Calculated properties

Crystal, Space group, Case, experiment, Functional, Theoretical band gap [eV]
NbSe5, Cmcm, -, -, HSE06+D3(BJ), 0.00
MgAlGaO4, Cm, -, -, GGA-PBEsol, 3.13
ScHfN, P3m1, -, -, vdW-DF-cx, 0.00
Pt3CuRuTa, R3m, -, -, HSE03, 0.00
AcOBr, P4/nmm, "(100) surface, 8.5 Å film", -, HSE12, 5.21
Be2Re, P63/mmc, "(10-10) surface, 11.3 Å film", -, HSE, 0.00
IrNiZr, Imma, -, -, HSE, 0.00
Pb2SSe(110) slab, I4_1/amd, film 8.5 angstroms in thickness, "bulk PbS0.5Se0.5 (alloy, Fm-3m): band gap 0.33 eV (300 K)", HSE, 1.85
BiAs3Se6(010) slab, P2_1/m, film 7.7 angstroms in thickness, -, HISS, 1.31
HfRhPtIn, -, "(100) film, about 8 Å thick, with Tl for the outermost In", -, GGA-PBEsol, 0.00
AgNiLaSi2, P4/nmm, -, -, DFT-LDA, 0.00
NiBaGe2, P2_1/m, -, -, HSEsol, 0.00
body-centered cubic V(111) slab, -, film 16.2 angstroms in thickness, "bulk V (Im-3m): band gap 0 eV (a metal, no gap)", GGA-PBEsol, 0.00
NiHfSc(001) slab, Pnma, film 3.8 angstroms in thickness, -, HSE, 0.00
SnZr2Hf2S10, C2/m, "2D sheet, 1 layer thick", -, r²SCAN, 1.35
V2W2S5Te3, Pm, -, -, HSE06+D3(BJ), 0.00
YSc2Ir3, P4/mmm, "(110) surface, 6.8 Å film", -, HSE, 0.00
Ag3Te2(001) slab, P-42_1m, film 15.4 angstroms in thickness, -, GGA-PBEsol, 0.00
ZnCd4STe4, R3m, -, -, WC, 0.23
WHfO4(100) slab, P4/nmm, film 7.1 angstroms in thickness, -, r2SCAN+rVV10, 0.00
Ga3V4Ta(100) slab, Immm, film 8.5 angstroms in thickness, -, HISS, 0.00
Pt2SnBi, -, "(001) film, about 15 Å thick ({10-10} on the underlying hexagonal axes)", -, r²SCAN, 0.00
Al2Cu2Co(110) slab, I4mm, film 8.4 angstroms in thickness, -, HISS, 0.00
InTa2Se2S2, Imm2, -, -, TM, 0.00
Ni6Nb2Ta5(10-11) slab, R-3m, film 4.2 angstroms in thickness, -, r²SCAN, 0.00
SrCuZn3, Cmcm, "(100) surface, 9.0 Å film", -, HSEsol, 0.00
AgYS2(100) slab, P2/m, film 6.5 angstroms in thickness, -, HSE, 2.98
Ta4CoRu7Al4, P-43m, -, -, HSE, 0.00
Ni3Co(110) slab, P4/mmm, film 6.9 angstroms in thickness, -, vdW-DF2, 0.00
Re2ZnO8, P-3m1, -, -, r2SCAN+D3(BJ), 4.27
Al4Ru5Cr, P4/mmm, -, -, HSE, 0.00
Al2PtIrMg4(11-20) slab, P-6m2, film 4.3 angstroms in thickness, -, HSE, 0.00